First-principles data

Na2Ta3Se6 (No. 189) by PBE → formation energy per atom -0.94 eV/atom
Ca2AsI (No. 166) by r2SCAN+rVV10 → formation energy per atom -1.65 eV/atom
ThPa3 (No. 221) by PBE → formation energy per atom 0.06 eV/atom
K2CaSb4O12 (R-3) by r2SCAN → formation energy per atom -1.91 eV/atom
NaSrAlTeO6 (No. 216) by r2SCAN → formation energy per atom -2.28 eV/atom
ScPd2Bi (No. 225) by r2SCAN → formation energy per atom -0.68 eV/atom
zircon-type HfSiO4 by r2SCAN → formation energy per atom -3.47 eV/atom [observed: formation enthalpy -2050 kJ/mol (powder, 298 K, drop solution calorimetry)]
Y2PaPO4 (No. 166) by r2SCAN → formation energy per atom -3.46 eV/atom
ThTcRuP2 (No. 129) by r2SCAN → formation energy per atom -0.95 eV/atom
SrOsO5 (P21/c) by r2SCAN+rVV10 → formation energy per atom -1.73 eV/atom
BaBe3O4 (No. 146) by r2SCAN → formation energy per atom -2.86 eV/atom
Mg2Zr (No. 194) by r2SCAN → formation energy per atom 0.07 eV/atom
MgPt2Sb (No. 225) by r2SCAN → formation energy per atom -0.50 eV/atom
CaCu2 (No. 74) by r2SCAN → formation energy per atom -0.09 eV/atom
La3CuHfS7 (No. 173) by r2SCAN → formation energy per atom -1.96 eV/atom
Sm3Ni2RuAl3 (No. 189) by r2SCAN → formation energy per atom -0.53 eV/atom